DFT results

| crystal | space group | case | method | remark | result | lab value |
|---|---|---|---|---|---|---|
| SrK₂H₂Br₂ | P4/mmm | at p = 2 GPa | r²SCAN+D3(BJ) | - | computed direct band gap 3.317 eV | - |
| LiNbO3-type TaLiO₃ | - | - | PBE | doubtful: it includes the strain energy of another functional's geometry | enthalpy of formation -2.71 eV per atom | formation enthalpy = -1416 kJ/mol (rhombohedral, powder, 298 K, oxide melt solution calorimetry with thermochemical cycle) |
| VWO₄ | I-4m2 | - | PET-OMat-S (machine-learned potential) | without LO-TO splitting | top zone-centre optical mode 630 cm⁻¹ | - |
| Pb₄SSeTe₂ | C2/m | -1.5% uniaxial deformation along [100] | LDA | doubtful: the gap is so narrow that the bands may be inverted | me* 0.10 m_e | - |
| Si-XII | - | - | WC | - | average volume per atom 17.8 Å^3/atom | Si (Fd-3m): volume = 20.02 Å³/atom (diffraction) |
| Mo₃WN₄ | P6₃mc | -1% biaxial strain parallel to (0001) | LDA | - | DOS within ~0.4 eV of EF 0.398 states/eV per atom | - |
| 2H-SiGe | - | - | PET-OMAD-S (machine-learned potential) | - | C44 40.47 GPa; Poisson's ratio from the Hill-averaged bulk and shear moduli 0.246; hardness (Vickers, empirical estimate) 7.119 GPa; longitudinal wave speed cL in a polycrystal 5.952 km/s; aggregate shear-wave velocity VS 3.456 km/s; θD from elastic constants 412.6 K | - |
| ZrAl₂BaO₆ | P4/mmm | - | PBEsol | - | enthalpy of formation -2.97 eV per atom | - |
| InGaSb₂ | P3m1 | - | PET-OMat-S (machine-learned potential) | without LO-TO splitting | top zone-centre optical mode 189 cm⁻¹ | - |
| BiSc₂O₄Cl | P4/mmm | - | LDA (VWN) | - | computed direct band gap 2.405 eV | - |
| GaB2N2P | P3m1 | on the lattice of AlB2N2P | PBE0 | - | computed direct band gap 3.028 eV | - |
| Ga₄PAsSb₂ | Pm | -1.2% uniaxial deformation along [100] | r2SCAN | - | computed band gap 0.62 eV | - |
| Al2PSb | Cm | - | PET-OMat-S (machine-learned potential) | - | average volume per atom 20.1 Å^3/atom | - |
| ferroelectric orthorhombic HfO₂ | - | +1% biaxial strain parallel to (001) | PBEsol | - | minimum optical phonon frequency ω_min at the Γ point (imaginary modes negative) 120.3 cm⁻¹; mean electronic dielectric constant ε∞ 5.074; directionally averaged long-wavelength refractive index 2.252 | unstrained HfO2 (phase not stated): electronic permittivity = 4 (refractive index squared), refractive index = 1.95 (infrared) |
| AuB₃O₆ | C2 | - | MACE-MPA-0 (machine-learned potential) | - | Voigt–Reuss–Hill shear modulus 19.60 GPa; Hill-averaged Young's modulus 53.64 GPa | - |
| PtNi | R-3m | -1% biaxial strain parallel to (0001) | MEAM (force field) | - | average volume per atom 13.1 Å^3/atom | - |
| rock-salt PbSe | Fm-3m | +1.6% biaxial strain parallel to (110) | PBE | - | computed direct band gap 0.305 eV | unstrained PbSe (rocksalt, Fm-3m): smallest direct gap = 0.29 eV (300 K, direct) |
| Ca₂MgTeO₆ | Fm-3m | - | PBEsol | - | me* 0.39 m_e | - |
| Zn₃Zr | Pm-3m | - | PET-OMat-S (machine-learned potential) | - | Voigt–Reuss–Hill shear modulus 37.62 GPa; Hill-averaged Young's modulus 99.37 GPa; C11 112.7 GPa; C12 82.22 GPa; C44 67.78 GPa; Poisson's ratio from the Hill-averaged bulk and shear moduli 0.321 | - |
| NbAu₃Se₄ | P-43m | - | PET-OMAD-S (machine-learned potential) | - | Voigt–Reuss–Hill shear modulus 18.09 GPa; Hill-averaged Young's modulus 46.50 GPa; C11 68.95 GPa; C12 19.63 GPa; C44 14.68 GPa | - |
| CO2 | P6222 | - | PBE | - | average volume per atom 8.3 Å^3/atom | CO2 (Pa-3): volume = 14.82 Å³/atom (150 K, diffraction) |
| Ti₂N₂FBr | - | isolated sheet, ε_biax = +0.5% in plane | PBEsol | without LO-TO splitting | top zone-centre optical mode 633 cm⁻¹ | - |
| HfSeO | - | sheet, +0.5% biaxial strain in its plane | PBE | - | minimum optical phonon frequency ω_min at the Γ point (imaginary modes negative) 124.1 cm⁻¹ | - |
| AlGa₂N₃ | Immm | +1% uniaxial deformation along [001] | r2SCAN | - | average volume per atom 9.1 Å^3/atom | - |